Task: estimate the PBE+D3 result for Rb6BiAs (space group P4/mmm).
Answer: volume 43 Å^3/atom

Q: What does AM05+U give for CrVO4-type FeVO4 (shear strain of +1.5% between the [001] and [010] directions) (remark: not the ground state)?
A: The largest local magnetic moment (spin contribution) is 4.274 μB.
In the lab, unstrained FeVO4 (P-1) shows an ordered moment of 4.51 μB (for Fe, the largest of three sites, along the ellipse's major axis, at 2 K, by neutron diffraction).

Q: What does PBEsol give for Rb2ScAgCl6 (space group P4/mmm) (+3% uniaxial deformation along [110]) (remark: doubtful: the result may have an error that comes from the set-up or the analysis)?
A: The average electron effective mass is 2.80 m_0.

Task: estimate the SevenNet-0 (machine-learned potential) result for Sb2Al3As5 (space group R3m).
Answer: modulus of rigidity (Hill average) 7.33 GPa, Hill-averaged Young's modulus 20.72 GPa, elastic stiffness coefficient c11 76.47 GPa, elastic stiffness coefficient c12 36.24 GPa, elastic stiffness coefficient c13 23.80 GPa and elastic stiffness coefficient c33 52.29 GPa

Task: estimate the rev-vdW-DF2 result for ScTaN2F2 (space group P-4m2) (remark: doubtful: it includes the strain energy of another functional's geometry).
Answer: formation energy -2.4 eV/atom

Q: What does PBEsol give for CdZn3S3Se (space group P3m1)?
A: The volume is 21 Å^3/atom.

Task: estimate the HSE06 result for Cd2SSe (space group P3m1).
Answer: theoretical bandgap 1.8 eV

Task: estimate the PBEsol result for AuIn2 (space group P-3m1).
Answer: density of states N(E) averaged over approximately E_F ± 0.2 eV 0.354 states/eV per atom, mean Fermi speed 11.24 10⁵ m/s, modulus of rigidity (Hill average) 14.19 GPa, Hill-averaged Young's modulus 39.11 GPa, elastic stiffness coefficient c11 58.14 GPa and elastic stiffness coefficient c12 38.56 GPa

Q: What does r²SCAN+D3(BJ) give for SnF4 (space group I4/mmm) (ε_biax = +1.6% in the (001) plane)?
A: The volume is 13 Å^3/atom.
As measured, unstrained SnF4 (I4/mmm) has a volume of 13.01 Å³/atom (diffraction).

Q: What does WC give for MgAgAs-type LuAuSn?
A: The volume is 24 Å^3/atom.
When it is measured, the volume is 23.58 Å³/atom (diffraction).

Q: What does LDA give for Pt3Pd4NiSi8 (space group Pm) (-1.5% uniaxial deformation along [100])?
A: The first-shell Pt bond distance (max.) is 2.894 Å and the mean transverse strain ε_trans is 0.526 %.

Q: What does PBE give for BaSrCa2Ti4O12 (space group I4/mmm) (ε_biax = +3% in the (001) plane)?
A: The a is 5.729 Å, the unit-cell parameter c is 15.44 Å, the crystallographic density D_x is 4.511 g/cc, the mean nearest-neighbour distance is 2.125 Å, the min. Ti–1NN distance is 1.892 Å and the first-shell Ti bond distance (max.) is 2.026 Å.

Q: What does PBEsol give for Pt3Cd3AlAs (space group Pmm2)?
A: The volume is 17 Å^3/atom.

Task: estimate the HSE06 result for HfSiO4 (space group F-43m).
Answer: theoretical lowest direct bandgap 6.327 eV

Q: What does PBEsol give for Ti3MoSi3Ge (space group Pm) (+2% biaxial strain in the (001) plane)?
A: The first-shell Ti bond distance (max.) is 2.975 Å and the out-of-plane strain ε_⊥ for the (001) orientation is -1.741 %.

Task: estimate the PBE result for Ge-IV (at p = 2.5 GPa).
Answer: a 6.963 Å, crystallographic density D_x 5.715 g/cc and mean nearest-neighbour distance 2.464 Å
As measured, Ge (Ia-3) at ambient pressure has a = 6.932 Å. As measured, Ge (δ, cubic, Ia-3) has a density of 5846 kg/m³ (metastable, decompressed from high pressure).